First-principles data

[vdW-DF2] HfSeBr2 (#160): ΔH_f = -1.02 eV per atom
[OFR2] Sn (#223): cell volume per atom = 27.0 Å^3/atom; vs experimental value: Sn (I41/amd): volume 27.05 Å³/atom (diffraction)
[mTASK] SmSF (#129), at 12 GPa: total magnetic moment per atom = 1.67 μ_B/atom
[DFT-r2SCAN] CrV2NbN4 (R3m): lattice parameter along the a axis = 3.001 Å, unit-cell parameter c = 29.20 Å, volumetric mass density = 6.623 g/cc, ⟨d_NN⟩ = 2.095 Å